* NbAu2 [P6/mmm], zirconium on the gold site (ZrAu), Zr doping level: 3.12%: r²SCAN cell parameter a 4.673 Å, unit cell dimension c 2.754 Å, average distance from the impurity site to the 11 nearest atoms 2.928 Å, change in average atomic volume 0.950 %
* CaCu2Zn2 [I4/mmm], (1 0 0) slab, 8.2 Å thick: r²SCAN computed band gap E_g 0.00 eV
* TiV2 [Fd-3m], neutral titanium vacancy (Vac_Ti), cell size N_atoms = 24: r²SCAN mean outward displacement of first-shell atoms from the defect site 0.128 Å, largest host-atom relaxation distance 0.170 Å
* UPt2Sn [P63/mmc]: MACE-MPA-0 (machine-learned potential) V/N 22.2 A^3/atom
* Hf2VSnS8 [P2/m], sheet, 2 layers: rVV10 magnetic moment per atom 0.08 μB/atom
* ZnBi2O6 [P-31m], (10-10) slab, 9.5 Å thick: r²SCAN computed lowest direct band-gap energy E_dir 0.899 eV; vs experimental value: ZnBi2O6 (P42/mnm): band gap = 1.8 eV (approximate, n-type conductor)
* Cu2Zn3 [Fdd2], (100) surface, 6.5 Å film: HSEsol (remark: doubtful: it includes the strain energy of another functional's geometry) surface energy 1.15 J/m²
* Y2ZnSn [P21/m]: r²SCAN formation enthalpy -0.66 eV per atom
* La2Cu3Si [P63/mmc], (10-10) slab, 14.3 Å thick: GGA-PBEsol work function 2.49 eV
* HgZn5Se3Te3 [Cm], neutral zinc vacancy (VZn) (site 4 of 5), 36-atom simulation cell, with respect to the elemental phases: HSE06 (remark: doubtful: it includes the strain energy of another functional's geometry) ΔE_f 3.37 eV
* Cs2AuMnBr6 [I4/mmm], (1 0 0) slab, 11.6 Å thick: r2SCAN+rVV10 (remark: doubtful: it includes the strain energy of another functional's geometry) surface energy 0.21 J/m²
* Ag3AsS4 [Pmn21], Na substituting for Ag (site 2 of 2), 1 in 12: HISS computed max. energy gap near E_F 2.363 eV, computed HOMO-LUMO gap 2.363 eV
* WMoS2Se2 [P2/m], 2D slab, 2-layer: vdW-DF2 E_vac − E_CBM 3.84 eV
* Sr2Ag3ZnAl4 [C222], Au substituting for Ag (4-fold site), 1 in 9: LDA density of states within about 0.4 eV of the Fermi energy 0.465 states/eV per atom
* chalcopyrite MgSiP2 [I-42d]: MVS computed max. energy gap near E_F 1.834 eV, computed HOMO-LUMO gap 1.834 eV; vs experimental value: band gap = 2.34 eV (chalcopyrite, UV-vis-NIR transmittance)
* Sc4Pt3Ag [R-3m], neutral hydrogen interstitial defect (H_i), cell size N_atoms = 32: GGA-PBEsol density of states within about 0.4 eV of the Fermi energy 0.682 states/eV per atom